Ni₅Cu₃In₄ (space group No. 156), at a pressure of 16 GPa
functional: r2SCAN
V/N: 12.7 A^3/atom

MgTa₂S₄ (space group No. 44), at a pressure of 4 GPa
functional: SevenNet-0 (machine-learned potential)
V/N: 17.8 A^3/atom

BiSe₂ (space group No. 12)
functional: r2SCAN+D3(BJ)
V/N: 27.8 A^3/atom

FePdAs (space group No. 129)
functional: PBEsol
formation energy from the elements: -0.28 eV per atom

Rb₃Cs₃Cd₆AsP₅ (space group No. 157)
functional: PBEsol
formation energy from the elements: -0.33 eV per atom

CuAg₂N (space group No. 12)
functional: MACE-MPA-0 (machine-learned potential)
V/N: 14.2 A^3/atom

Cs₂LiNF₆ (space group No. 225), at a pressure of 6 GPa
functional: WC
V/N: 13.1 A^3/atom

AuCuZn₂ (space group No. 59), -1.6% (001) biaxial strain
functional: r2SCAN
lowest q = 0 optical phonon frequency ν_opt (minus sign if imaginary): 61.31 1/cm

Si (space group No. 206), +1.5% uniaxial strain parallel to [110]
functional: GFN1-xTB (tight binding)
V/N: 20.3 A^3/atom
experiment: unstrained Si (Ia-3): volume 18.26 Å³/atom (diffraction)

baddeleyite-type TiO2 (space group P21/c), on the lattice of VO2
functional: revTPSS
calculated E_g^dir: 2.290 eV
experiment: unstrained TiO2 (anatase, I41/amd): smallest direct gap 3.98 eV (experiment quoted from earlier work)

Rh₆FeIr (space group No. 164)
functional: PBEsol
V/N: 13.4 A^3/atom

NbMo (space group No. 221)
functional: PBEsol
V/N: 16.3 A^3/atom